* AgScO2 (P3m1): GGA-PBEsol (remark: without LO-TO splitting) maximum zone-center phonon frequency (no LO-TO splitting) 580 1/cm
* Ga5RhU (P4/mmm): GGA-PBEsol crystallographic density Dx 9.435 g/cm3, ⟨dNN⟩ 2.635 angstrom, lattice constant a 4.261 angstrom, c 6.683 angstrom, mean distance between the rhodium site and the 8 closest atoms 2.524 angstrom; vs measured: a = 4.299, c = 6.8 Å (HoGa5Co type)
* TaZrSrBaO6 (P4/nmm): r2SCAN-L density of states N(E) averaged over approximately EF ± 0.4 eV 0.203 states/eV per atom
* In5P3Sb2 (Imm2): r2SCAN meta-GGA lattice constant a 4.355 angstrom, unit-cell parameter b 21.88 angstrom, c 6.129 angstrom, crystallographic density Dx 5.178 g/cm3, ⟨dNN⟩ 2.608 angstrom, shortest In–neighbor distance in the first coordination shell 2.552 angstrom
* AgAlSiTe4 (I-4), +0.8% uniaxial strain along [001]: WC calculated band-gap energy 1.24 eV
* ordered Sc0.25Al0.75N (R3m), biaxial ε∥ = -0.75%, (11-20) plane: GGA-PBEsol (remark: doubtful) electron effective mass 0.99 m₀
* L10 CuAu, biaxial ε∥ = -1.5%, (100) plane: r2SCAN meta-GGA volume per atom 14.4 A^3/atom; vs measured: unstrained CuAu (P4/mmm): volume 14.39 Å³/atom (diffraction)
* Sr2SnRuO6 (C2/m): r2SCAN-L density of states N(E) averaged over approximately EF ± 0.2 eV 0.437 states/eV per atom, spin polarisation in the vicinity of the Fermi level -99.98 %, maximum local spin moment 1.403 μB
* Al6Se5S (P3m1), at 0.5 GPa: r2SCAN+D4 electron effective mass 0.47 m₀
* AuCs5O2Te (P4/mmm), +0.75% axial strain in the [001] direction: SevenNet-l3i5 (machine-learned potential) volume per atom 40.6 A^3/atom
* GaAg2BSe4 (Ama2): GGA-PBEsol crystallographic density Dx 5.837 g/cm3, ⟨dNN⟩ 2.239 angstrom, lattice constant a 8.081 angstrom, unit-cell parameter b 8.151 angstrom, c 10.58 angstrom
* RuTi3 (P4/mmm): vdW-DF density of states N(E) averaged over approximately EF ± 0.2 eV 1.270 states/eV per atom, mean Fermi speed 2.762 10⁵ m/s